First-principles data

| Crystal | Space group | System | Functional | Remark | Calculated smallest direct gap [eV] | experiment |
|---|---|---|---|---|---|---|
| AsGa2BN4 | Pm, monoclinic | - | HSE06@PBE | - | 2.586 | - |
| cinnabar CdTe | P3121 | - | GW (G0W0 from PBE) | doubtful: the step to a band edge, which was taken from another method's bands, may not hold here | 0.755 | CdTe (F-43m): band gap = 1.47 eV (300 K) |
| CdZnC2S6 | R-3, rhombohedral | - | HSE06@PBE | - | 2.040 | - |
| InGaAl2AsP2Sb | Pm | +0.75% shear strain between [001] and [010] | GGA-PBEsol | - | 0.227 | - |
| SnSi7C8 | Cm, monoclinic | - | mBJ | - | 2.428 | - |
| CdZnS2 | P3m1, trigonal | with the lattice vectors of CdZnSe2 | HSE06@PBE | - | 2.010 | - |
| Cs4BiSbCl12 | P-3m1, trigonal | - | GGA-PBE | - | 0.625 | - |
| palladium selenate | C2/c, monoclinic | - | GGA-PBE | - | 1.514 | - |
| SrYGaO4 | I4mm, tetragonal | - | DFT-LDA | - | 3.944 | - |
| Ga2TeSe | - | sheet, uniaxially strained in-plane by -1%, normal to a shortest lattice vector | DFT-LDA | - | 1.079 | - |
| AsI3 | P63 | on the lattice of PI3 | HSE06@PBE | - | 2.743 | - |
| GaAl2PAs2 | P3m1, trigonal | ε_biax = -1% in the (0001) plane | GGA-PBEsol | - | 1.444 | - |
| AlGe2TaO6 | Fm-3m | - | PBE0@PBE | - | 3.821 | - |
| NaKCl2 | R-3m, rhombohedral | with the lattice vectors of NaAgCl2 | HSE06@PBE | - | 6.894 | - |
| ZrTi3O8 | C222, orthorhombic | +1% [010] uniaxial strain | r2SCANh | - | 3.502 | - |
| Rb4Pd3Ni3S8 | C2 | +2% biaxial strain in the (001) plane | GGA-PBEsol | - | 0.826 | - |
| GaP | R-3m | +2% biaxial strain in the (11-20) plane | HSE06@PBE | - | 1.873 | unstrained GaP (F-43m): smallest direct gap = 2.78 eV (E0 end point of the alloy series) |
| In3P2As | P3m1, trigonal | - | GW (G0W0 from PBE) | - | 0.655 | - |
| zirconium titanate | P4/mmm, tetragonal | - | HSE | - | 3.039 | ZrTiO4 (alloy, Pbcn): band gap = 3.65 eV (diffuse reflectance at room temperature) |
| LuGa3O6 | R3, rhombohedral | - | r²SCAN | - | 3.766 | - |
| Ga5AlSb6 | P3m1, trigonal | - | PBE0@PBE | - | 1.359 | - |
| CuAlSiSe4 | I-4, tetragonal | - | B3LYP | - | 3.148 | - |
| gahnite (zinc aluminate) | - | - | revPBE | - | 4.153 | - |
| AcCl3 | P63/m | - | rev-vdW-DF2 | - | 5.057 | - |
| SiO2 | Ima2 | at 4 GPa | HSE06@PBE | - | 7.874 | SiO2 (P42/mnm) at ambient pressure: optical gap = 8.75 eV (single crystal, 290 K, optical absorption threshold) |
| MgZn5O6 | R3, rhombohedral | ε_biax = -2% in the (0001) plane | HSE06@PBE | - | 2.849 | - |
| zinc tungstate | P2/c, monoclinic | strained +4.5% in shear between [100] and [010] | HSE06@PBE | - | 4.729 | - |
| KLaZr2O6 | Pmm2, orthorhombic | - | GGA-PBE | - | 3.588 | - |
| KI | P63/mmc | at 1 GPa | PBE0 | - | 5.582 | KI (Fm-3m) at ambient pressure: band gap = 6.3 eV (direct) |
| CuInPI | I212121 | +1.5% shear strain between [010] and [001] | revPBE | - | 0.356 | - |
| Ga3Al2AsSb4 | Imm2 | +6.75% shear strain between [100] and [001] | PBE0 | doubtful: the step to a band edge, which was taken from another method's bands, may not hold here | 1.360 | - |
| copper(I) tetrachloroaluminate | P-42c, tetragonal | strained +4.5% in shear between [001] and [110] | GGA-PBEsol | - | 2.746 | unstrained CuAlCl4 (P-42c): optical gap = 4.3 eV (powder, diffuse reflectance edge) |